cubic MnFeCoAs (F-43m, cubic) was studied in PBE, where its volume equals 12 Å3/atom.
tetragonal MnVO3 (I41/amd, tetragonal) was studied in r²SCAN+U, where its volume equals 15 Å3/atom.
rhombohedral Ti5Ge2C3 (R-3m, rhombohedral) was studied in PBE, where its volume equals 13 Å3/atom.
cubic RePd7 (Fm-3m, cubic) was studied in r2SCAN, where its volume equals 15 Å3/atom.
Within r2SCAN, ScCo2As (Fm-3m) is found to have a volume of 13 Å3/atom.
Within r2SCAN, orthorhombic Li4Ag3Ge (Pmmn, orthorhombic) is found to have a volume of 16 Å3/atom.
triclinic Co3O5 (P-1, triclinic) was studied in PBE+U, where its volume equals 9 Å3/atom.
Within r2SCAN, zinc-blende CdS (F-43m, cubic) is found to have a volume of 25 Å3/atom. As measured, it has a volume of 24.81 Å³/atom (diffraction).
Within r2SCAN, tetragonal LiTi2Tc (P4/mmm, tetragonal) is found to have a volume of 16 Å3/atom.
rhombohedral AlVO3 (R3c, rhombohedral) was studied in PBE, where its volume equals 10 Å3/atom.
Within r²SCAN+rVV10, monoclinic BaLaBr5 (P21/m, monoclinic) is found to have a volume of 36 Å3/atom.
Within r²SCAN+rVV10, orthorhombic NpSe2 (Cmcm, orthorhombic) is found to have a volume of 25 Å3/atom.
tetragonal HgCoSe2 (I-42d, tetragonal) was studied in r2SCAN, where its volume equals 25 Å3/atom.
Within r²SCAN+U, orthorhombic Cs3FeO4 (Pba2, orthorhombic) is found to have a volume of 43 Å3/atom.
tetragonal LaBN2 (I4/mcm, tetragonal) was studied in HSE06, where its volume equals 13 Å3/atom. In experiments on LaBN2 (P-1), the volume is 12.64 Å³/atom (diffraction).
Within r²SCANh, orthorhombic CsFeO2 (Ima2, orthorhombic) is found to have a volume of 18 Å3/atom.
Within r2SCAN, hexagonal LiNi2ZnB2 (P6222, hexagonal) is found to have a volume of 10 Å3/atom.
Within r2SCAN, hexagonal LuCdAl (P-6m2, hexagonal) is found to have a volume of 22 Å3/atom.
trigonal Mg2ZrBr6 (P3m1, trigonal) was studied in rev-vdW-DF2, where its volume equals 26 Å3/atom.
Cs4CdSe3 (P-6) was studied in r2SCAN, where its volume equals 42 Å3/atom.
Within PBE, orthorhombic TlAg5Se3 (Cmcm, orthorhombic) is found to have a volume of 23 Å3/atom.
Within r2SCAN, cubic Zr3Ta5V16 (P-43m, cubic) is found to have a volume of 15 Å3/atom.
FeRhO2(OH)2 (P21/c) was studied in r2SCAN, where its volume equals 8 Å3/atom.
Within r2SCAN, BiTaO4 (P2/c) is found to have a volume of 13 Å3/atom. Measurements on BiTaO4 (Pnna) find a volume of 13.72 Å³/atom (diffraction).